Formula & Symmetry & Case & Method & Remark & Result & experiment \\
\hline
orthorhombic ZnSb(100) slab & Pbca, No. 61 & 9.4 Å film & HSE06@PBE & - & E_vac − E_CBM 3.79 eV & - \\
ordered Hf0.5Ti0.5Si(010) slab & P21/m, No. 11 & 7.4 Å film & DFT-PBE & - & work function φ 3.75 eV & - \\
CoAg(11-20) slab & P-6m2, No. 187 & 6.6 Å film & optB88-vdW & doubtful: it includes the strain energy of another functional's geometry & surface energy γ 1.33 J m⁻² & - \\
ordered Ta0.25Nb0.75O2 & Cmmm, No. 65 & - & DFT (r2SCAN) & - & volume per atom 11.8 Å³/atom & - \\
ordered Zr0.5Ti0.5O2 & Pmn21, No. 31 & - & optB88-vdW & - & calculated E_g 2.10 eV & Zr0.5Ti0.5O2 (alloy, Pbcn): band gap = 3.65 eV (diffuse reflectance at room temperature) \\
rokühnite (H4FeO2Cl2) & - & (110) slab, 11.5 Å film & DFT-PBE & - & separation of the film's two opposite outermost atomic planes 10.01 Å; min. internuclear distance 0.976 Å & - \\
hcp Cu(0001) slab & P63/mmc, No. 194 & 8.3 Å film & DFT-PBEsol & - & mean nearest-neighbor separation 2.513 Å; separation of the film's two opposite outermost atomic planes 6.172 Å; min. internuclear distance 2.513 Å & - \\
CaN2 & I4/mmm & (100) surface, 7.1 Å film & DFT-PBEsol & - & work function φ 2.53 eV & - \\
In2GaAlSe4S2 & P1 & - & DFT-PBE & - & volume per atom 22.8 Å³/atom & - \\
ZrTe2 & P-3m1 & sheet, 3 layers & PBE+D3(BJ) & - & energy of cleavage 0.61 J m⁻² & - \\
CoNiSbI & P3m1, No. 156 & - & DFT-PBEsol & - & lattice parameter a 3.916 Å; c 5.308 Å; mass per unit volume 8.629 g/cm³; mean nearest-neighbor separation 2.562 Å; min. internuclear distance 2.530 Å & - \\
AlSb & - & (110) thin film, about 8 Å thick, with Bi for the outermost Sb & PBEsol+D3(BJ) & - & density of electronic states g(E) within roughly 0.2 eV on either side of the Fermi level 0.352 states/eV per atom & - \\
WNbO4(010) slab & Cmmm, No. 65 & 10.6 Å film & optB88-vdW & - & calculated E_g 0.00 eV & - \\
beta-quartz BeF2(10-11) slab & - & 13.3 Å film & hybrid DFT (HSE06) & - & calculated minimum direct energy gap 8.371 eV & - \\
half-Heusler LiInSn & F-43m & (110) surface, 11.8 Å film & DFT-PBEsol & doubtful & work function φ 3.72 eV & - \\
Si2CGe & P3m1 & neutral Ge vacancy (site 1 of 2), 32-atom cell & GFN1-xTB (tight binding) & - & density of electronic states g(E) within roughly 0.4 eV on either side of the Fermi level 0.181 states/eV per atom & - \\